Simulation summary

GaAlN2 (space group Pmc21), (010) surface, 16.5 Å film
functional: HSE06@PBE
electron affinity χ: 3.21 eV

Pt2Mo-type VNi2 (space group Immm)
functional: r²SCAN
formation energy per atom: -0.23 eV/atom

Ge2PBr, P-site C (C(P)) in a sheet, +2% in-plane biaxial strain, 1 in 8 substituted
functional: PBEsol
a-axis length: 3.805 Å
length of lattice vector b: 4.505 Å
geometric thickness (center to center of the outermost atoms): 8.343 Å
average distance from the dopant site to its 4 nearest neighbors: 2.049 Å
areal strain based on area per atom: 0.000 %

α-MoB2, B-site S (S(B)), substitution level 1/16
functional: PBEsol
substitution energy E_sub: 3.53 eV

cubic BaZrO3
functional: PBEsol
a-axis length: 4.185 Å
experimental value: a = 4.192 Å (cubic perovskite)

ordered In0.5Ga0.5Se0.5Te0.5 (space group P3m1), two-dimensional (2D) nanosheet, 2-layer stack
functional: HSE06@PBE
calculated bandgap energy: 1.70 eV

BVS4 (space group I-4)
functional: PBEsol
volume: 19.3 Å^3/atom

ordered NiGe0.5Si0.5, (010)-oriented slab, slab thickness of about 12 Å, indexed in the ordered cell, Ge atoms nearest the surface replaced with Ti
functional: r²SCAN
electronic density of states near the Fermi level (within about 0.2 eV): 0.455 states/eV per atom
spin polarization near the Fermi level: 3.80 %
highest spin magnetic moment among all atomic sites: 0.420 Bohr magnetons

InAl5N6 (indium aluminum nitride) (space group P3m1)
functional: PBEsol
a-axis length: 3.175 Å
c: 15.46 Å

Ga3P2As (space group Cm)
functional: PBE0@PBE
calculated minimum vertical band gap: 2.767 eV

antifluorite Mg2Si, neutral O in an interstitial position (O(i)), 24-atom supercell
functional: HSE06
calculated widest DOS gap near the Fermi level E_F: 0.429 eV
calculated energy of the lowest unoccupied state relative to the highest occupied state: 0.429 eV
experimental value: undoped Mg2Si (Fm-3m): band gap 0.77 eV (extrapolated to 0 K)

ordered Hf0.5Zr0.5Br4 (space group P2)
functional: r²SCAN
calculated bandgap energy: 3.13 eV

Ti3SiC4 (space group P-43m)
functional: PBEsol
average electron effective mass: 0.76 mₑ

ordered Hg0.5Zn0.5Te (space group P3m1), neutral Hg vacancy (V(Hg)), 36-atom supercell
functional: PBEsol
calculated widest DOS gap near the Fermi level E_F: 0.210 eV
calculated energy of the lowest unoccupied state relative to the highest occupied state: 0.000 eV

willemite-II Si3N4, N-site C (C(N)), substitution level 1/16
functional: r²SCAN+rVV10
cell spin magnetic moment: 1 Bohr magnetons
highest spin magnetic moment among all atomic sites: 0.383 Bohr magnetons

Pd2In3 (space group P-3m1), (0001) surface, 5.6 Å film
functional: PBE
specific surface energy: 0.76 J m⁻²

Si2GeO6 (space group C222)
functional: r²SCAN
remark: doubtful: the cell and its end members may not have kept one structure
excess enthalpy over a mechanical mixture of P6222 SiO2 and P6222 GeO2: 3.115 meV per atom

TiO2 (titanium oxide) (space group Fd-3m), Ti-site Yb (Yb(Ti)), 25% Yb substitution
functional: PBE
a-axis length: 8.696 Å
average distance from the dopant site to its 4 nearest neighbors: 2.076 Å
volume change per atom: 11.17 %

RbBiF4 (rubidium bismuth fluoride) (space group R-3m)
functional: SevenNet-0 (machine-learned potential)
volume: 18.9 Å^3/atom

Sc4InAlN6 (scandium indium aluminum nitride) (space group Cm), neutral Sc vacancy (V(Sc)) (site 1 of 4), 36-atom supercell
functional: PBEsol
mean outward NN displacement Δr around the defect: 0.117 Å
largest atomic shift in the host crystal: 0.162 Å

ordered Ge0.5Si0.5O2(001) (space group P21/c), 9.3 Å thin film
functional: LDA
specific surface energy: 2.20 J m⁻²

Hg2SeTe (space group R3m)
functional: PBE
calculated energy of the lowest unoccupied state relative to the highest occupied state: 0.000 eV

orthorhombic Ti3Sn(001), 9.4 Å thin film
functional: PBEsol
mean nearest-neighbour (NN) spacing: 2.751 Å
slab thickness d between the centres of the outermost atoms: 7.587 Å
minimum interatomic distance: 2.716 Å

ordered Sc0.25Ga0.25Al0.5N (space group Pmm2)
functional: PBEsol
VRH shear modulus G: 171.1 GPa
polycrystalline Young's modulus (Hill): 412.8 GPa